## Ti₃Cu₄ in I4/mmm
BEEF-vdW results
density of states within about 0.2 eV of the Fermi level: 0.508 states/eV per atom
spin polarisation near the Fermi level: -3.07 %
largest spin moment on one atom: 0.341 μB
experiment: ordered moment 0.17 μB (single crystal, for Ti, 5 K, single-crystal neutron diffraction)

## Ta₃Pt₂ in I4/mmm
AM05 results
density of states within about 0.2 eV of the Fermi level: 0.714 states/eV per atom

## Pt₃CoGe₄ in Pm
r2SCAN+rVV10 results
density of states within about 0.2 eV of the Fermi level: 0.310 states/eV per atom

## TaNb₂N₃ in Immm, at 6 GPa
LAK results
density of states within about 0.2 eV of the Fermi level: 0.430 states/eV per atom

## HfFe₃PtNi in Pmm2, at 2.5 GPa
DFT (r2SCAN) results
density of states within about 0.2 eV of the Fermi level: 0.631 states/eV per atom
spin polarisation near the Fermi level: -38.15 %
largest spin moment on one atom: 2.945 μB

## Nb₂Ru₃IrCo₂ in Pmm2
DFT (r2SCAN) results
density of states within about 0.2 eV of the Fermi level: 0.919 states/eV per atom

## Zr₅S₄ in I4/m, +1.5% biaxial strain in the (001) plane, other dimensions held
DFT-PBEsol results
density of states within about 0.2 eV of the Fermi level: 0.745 states/eV per atom
energy relative to the unstrained cell: 5.687 meV/atom
mean in-plane stress, positive in tension: 2.970 GPa

## Pd₂PtAuZn in Cmcm
HSE12s results
density of states within about 0.2 eV of the Fermi level: 0.354 states/eV per atom

## La₂MnPd₃P₄ in P-4m2
hybrid DFT (HSE06) results
remark: not the ground state
density of states within about 0.2 eV of the Fermi level: 0.210 states/eV per atom
spin polarisation near the Fermi level: 14.89 %
largest spin moment on one atom: 4.267 μB

## BaPbSnBiO₆ in F-43m
rSCAN results
density of states within about 0.2 eV of the Fermi level: 0.110 states/eV per atom

## Cd4SSeTe2 in C2/m
DFT-PBEsol results
density of states within about 0.2 eV of the Fermi level: 0.285 states/eV per atom

## TaRhNi₂ in P4/mmm
DFT (r2SCAN) results
density of states within about 0.2 eV of the Fermi level: 0.241 states/eV per atom
mean Fermi velocity: 3.170 10⁵ m/s
shear modulus (Hill average): 125.4 GPa
Young's modulus (Hill average): 323.2 GPa
elastic constant C11: 388.6 GPa
elastic constant C12: 210.8 GPa

## Fe₄Ir in I4/m, +1.2% biaxial strain in the (100) plane
DFT (r2SCAN) results
density of states within about 0.2 eV of the Fermi level: 0.486 states/eV per atom
spin polarisation near the Fermi level: 6.73 %
largest spin moment on one atom: 2.819 μB

## Zr2MgN in Cmcm
rev-vdW-DF2 results
density of states within about 0.2 eV of the Fermi level: 0.535 states/eV per atom

## UPt₂ in Cmcm
DFT-PBEsol results
density of states within about 0.2 eV of the Fermi level: 2.227 states/eV per atom
spin polarisation near the Fermi level: 61.06 %
largest spin moment on one atom: 1.018 μB

## CoAu₄Mg₃ in I4/mmm
DFT (r2SCAN) results
density of states within about 0.2 eV of the Fermi level: 0.750 states/eV per atom
spin polarisation near the Fermi level: -64.63 %
largest spin moment on one atom: 1.969 μB

## RuNiCoGa in F-43m
PBEsol+SOC results
density of states within about 0.2 eV of the Fermi level: 1.067 states/eV per atom
largest spin moment on one atom: 1.168 μB
largest orbital moment on one atom, in size: 0.057 μB

## BaSbAs in P2₁/m, +1% uniaxial strain along [001], other dimensions held
OFR2 results
remark: doubtful
density of states within about 0.2 eV of the Fermi level: 0.318 states/eV per atom

## Zr₆NiIn₂ in P-62m
GAM results
density of states within about 0.2 eV of the Fermi level: 1.240 states/eV per atom

## inverse Heusler Fe₂CoGe, -1% biaxial strain in the (110) plane
DFT-PBEsol results
density of states within about 0.2 eV of the Fermi level: 0.467 states/eV per atom
mean Fermi velocity: 3.832 10⁵ m/s
spin polarisation near the Fermi level: 31.29 %
largest spin moment on one atom: 2.608 μB
magnetocrystalline anisotropy (positive for an easy axis): 0.006 meV/atom
magnetocrystalline anisotropy per volume (positive for an easy axis): 0.087 MJ/m³

## Fe₆Co₂PtNi in P4mm
PBEsol+SOC results
density of states within about 0.2 eV of the Fermi level: 0.838 states/eV per atom
largest spin moment on one atom: 2.851 μB
largest orbital moment on one atom, in size: 0.071 μB

## PbCdSSe in P2/m
hybrid DFT (HSE06) results
density of states within about 0.2 eV of the Fermi level: 0.078 states/eV per atom

## CdCuTiSe₄ in I-4
SCAN results
density of states within about 0.2 eV of the Fermi level: 0.733 states/eV per atom

## RbKHgSb in P6₃mc
LAK results
density of states within about 0.2 eV of the Fermi level: 0.610 states/eV per atom